Computed values

Q: What does DFT (r2SCAN) give for Hf2ZrGeO8 (P-42m, no. 111)?
A: The volume is 10.6 Å³ per atom.

In experiments on unstrained Mo3Te4 (R-3), the volume is 24.94 Å³/atom (293 K, diffraction).
Q: What does hybrid DFT (HSE06) give for Chevrel-phase Mo3Te4 (+2% [0001] uniaxial strain)?
A: The volume is 25.9 Å³ per atom.

Q: What does DFT (PBEsol) give for Fe2NiB (Pnma)?
A: The volume is 9.3 Å³ per atom.

Q: What does PET-OMAD-S+D3(BJ) (machine-learned potential) give for ordered Mg0.5Zn0.5S (Pmc21, no. 26) (-3.6% [010] uniaxial strain)?
A: The volume is 20.0 Å³ per atom.

Task: estimate the DFT (PBEsol) result for Co2AgCuAl6 (P3m1, no. 156) (under 12 GPa pressure).
Answer: volume 13.5 Å³ per atom

Q: What does DFT (PBEsol) give for In7P2As4Sb (R3m) (at 2 GPa)?
A: The volume is 27.4 Å³ per atom.

Q: What does DFT (r2SCAN) give for TaMnIr6 (P4/mmm, no. 123) (parallel spins)?
A: The volume is 14.5 Å³ per atom.

Measurements on ZnIn2Se4 (I-4) find a volume of 26.60 Å³/atom (diffraction).
Q: What does hybrid DFT (HSE06) give for ZnIn2Se4 (P-42m)?
A: The volume is 27.6 Å³ per atom.